DFT results

crystal, symmetry, case, method, remark, result, measured
MgZnIn2As2Se2, Pm, -, PET-OMat-S (machine-learned potential), -, energy of mixing from ZnInAsSe and MgInAsSe in the R3m structure 2.099 meV/atom, -
In3Ga3PSb5, #25, "neutral antisite Ga on the Sb sublattice (Ga_Sb) (site 2 of 3), 24-atom cell", r2SCAN+SOC, -, density of states within about 0.4 eV of the Fermi level 0.251 states/eV per atom, -
Y8IrZn2, #12, -, PET-MAD-S 1.6 (machine-learned potential), -, volume 26.4 Å³ per atom, -
TiRu5Si4(101) slab, #123, 11.5 Å film, HISS, -, work function 4.10 eV, -
Bi10Se3, #166, "P dopant on a Se site (P_Se) (3-fold site), 1 in 12", r2SCAN+D3(BJ)-ATM, -, substitution energy 1.01 eV, -
HfNbV2O8, Cm, "Ta substituting for V (6-fold site), 1 in 6", HSE06, -, net spin moment of the cell 9 μB; largest spin moment on one atom 1.645 μB, -
TiPd2, #139, "Zr dopant on a Ti site (Zr_Ti), 1 in 9", r2SCAN, -, density of states within about 0.4 eV of the Fermi level 0.592 states/eV per atom, -
ordered BaIn2.5Al1.5, #115, -, PET-OMAD-S (machine-learned potential), -, volume 26.7 Å³ per atom, -
SrCuGe, #194, "neutral antisite Ge on the Cu sublattice (Ge_Cu), 24-atom cell, from the pure elements", SevenNet-l3i5 (machine-learned potential), -, defect formation energy -0.75 eV, -
ScCu2O4, C2/c, "Zr substituting for Sc, 1 in 4", GAM, "doubtful: the cells may differ in a second way, such as a distortion that only some of them made, so their differences needn't come from the stated change", density of states within about 0.4 eV of the Fermi level 0.396 states/eV per atom, -
Sc2S3(10-10) slab, #167, 7.4 Å film, HSE06, -, mean distance to the nearest neighbour 2.421 Å; distance between the film's outermost nuclei 5.777 Å; shortest distance between two atoms 2.335 Å, -
NbVC(010) slab, #12, 6.0 Å film, HSE06, -, work function 3.28 eV, -
ordered Sn0.2Si0.8C, #8, "Ge dopant on a Si site (Ge_Si) (site 1 of 4), 1 in 12", mBJ, -, theoretical widest gap near the Fermi level 1.815 eV; theoretical gap between filled and empty levels 1.815 eV, -
Ba3Ti2MoO9, #164, -, r2SCAN+rVV10, -, density of states within about 0.4 eV of the Fermi level 0.283 states/eV per atom, -
TiCo2Al3(110) slab, #123, 6.0 Å film, PBEsol, -, surface energy 2.24 J/m², -
NdNi2P2, #139, -, HSE06, -, density of states within about 0.4 eV of the Fermi level 0.245 states/eV per atom; spin polarisation near the Fermi level -0.88 %; largest spin moment on one atom 3.004 μB, -
AlB2-type MnB2, -, "Sn dopant on a Mn site (Sn_Mn), 1 in 8", WC, -, density of states within about 0.4 eV of the Fermi level 0.415 states/eV per atom; spin polarisation near the Fermi level -8.30 %; net spin moment of the cell 2.599 μB; largest spin moment on one atom 2.799 μB, -
TaNbVW(110) slab, #216, 11.2 Å film, r2SCAN, -, surface energy 2.67 J/m², -
Ta3Mo5, #160, "neutral antisite Ta on the Mo sublattice (Ta_Mo) (site 1 of 5), 32-atom cell, Ta-rich", PBEsol, -, defect formation energy -0.54 eV, -
TiMoN2, #194, "Nb dopant on a Mo site (Nb_Mo), 1 in 8", PET-OMat-S (machine-learned potential), -, substitution energy -1.25 eV, -
Mg2ZnO3, Cmc21, "(100) surface, 14.7 Å film", PBEsol, -, electron affinity 3.00 eV, -
Ag4Al3, #71, -, r2SCAN+SOC, -, density of states within about 0.2 eV of the Fermi level 0.262 states/eV per atom, -
Sr3CaS4, P4/mmm, -, r2SCAN, -, lattice constant a 4.222 Å; lattice constant c 11.91 Å, -
ordered CuMg0.5Zn0.5P2O7, #5, -, r2SCAN, -, mean electron mass 1.74 electron masses, -
IrAsTe(110) slab, #14, 13.1 Å film, PBEsol, -, surface energy 1.56 J/m², -
Ta2Pd4Hg3, #12, -, vdW-DF, -, density of states within about 0.4 eV of the Fermi level 0.646 states/eV per atom, -
V4W5, #139, "neutral antisite vanadium on the W sublattice (14-fold site), 27-atom cell", LDA, -, density of states within about 0.4 eV of the Fermi level 0.895 states/eV per atom, -
LaScO3, #161, -, MACE-MPA-0 (machine-learned potential), -, volume 13.6 Å³ per atom, LaScO3 (Pnma): volume 13.31 Å³/atom (diffraction)
Mn6CoPt, #123, "neutral antisite Pt on the Co sublattice (Pt_Co), 32-atom cell, from the pure elements", PBEsol, doubtful, defect formation energy -0.41 eV, -
AgCuIn2Se4, I-42m, "S substituting for Se, 1 in 16", r2SCAN, -, lattice constant a 5.934 Å; lattice constant c 11.81 Å; mean distance from the doped site to its 4 nearest neighbours 2.463 Å; change in volume per atom -0.886 %, -
Sc2Ni2BiSb, #160, "neutral antisite Ni on the Sc sublattice (Ni_Sc) (10-fold site), 24-atom cell, from the pure elements", r2SCAN, -, defect formation energy 3.79 eV, -
TaW7, #115, -, HSE06, -, density of states within about 0.4 eV of the Fermi level 0.406 states/eV per atom, -